{"compound": "fluorite-type TiH₂", "method": "LDA", "remark": "doubtful: it includes the strain energy of another functional's geometry", "ΔHf [eV atom⁻¹]": -0.7, "experiment": "formation enthalpy = -144.4 kJ/mol, or -0.4987 eV/atom (powder, experimental value quoted from a compilation)"}
{"compound": "BaCaRu₂O₆", "space_group": "Fm3̄m, no. 225", "method": "PW91", "ΔHf [eV atom⁻¹]": -1.8}
{"compound": "NiCoS2", "space_group": "P-3m1", "method": "MACE-MPA-0 (machine-learned potential)", "ΔHf [eV atom⁻¹]": -0.3}
{"compound": "SiSSe", "system": "sheet", "method": "LDA", "electron effective mass m* [mₑ]": 0.23}
{"compound": "2H-MoTe2", "space_group": "P63/mmc", "system": "Cl substituting for Te, 1 in 16", "method": "rev-vdW-DF2", "ΔE_sub [eV]": -0.2}
{"compound": "W₂MoReS₈", "space_group": "Pmm2, no. 25", "method": "r²SCAN", "near-Fermi-level density of states (DOS, window half-width ≈ 0.4 eV) [states/eV per atom]": 0.221}
{"compound": "TiW₂", "space_group": "P3̄m1, no. 164", "method": "PET-MAD-S 1.6 (machine-learned potential)", "ΔHf [eV atom⁻¹]": -0.1}
{"compound": "Mg₂SnS₃", "space_group": "Immm, no. 71", "method": "HSE06", "calculated minimum direct energy gap [eV]": 1.566}
{"compound": "In₃GaSe₄", "space_group": "Pm, no. 6", "system": "sheet, 2 layers", "method": "HSEsol", "remark": "doubtful", "electron affinity χ [eV]": 4.4}
{"compound": "TiSeTe", "space_group": "P3m1, no. 156", "system": "sheet, 3 layers", "method": "LDA", "remark": "doubtful", "vacuum work function [eV]": 5.1}
{"compound": "BaTiO3", "space_group": "Pm-3m", "system": "Ni substituting for Ti, 1 in 8", "method": "PW91", "remark": "doubtful: it includes the strain energy of another functional's geometry", "ΔE_sub [eV]": 8.8}
{"compound": "fcc Cu", "method": "r²SCAN", "near-Fermi-level density of states (DOS, window half-width ≈ 0.4 eV) [states/eV per atom]": 0.283}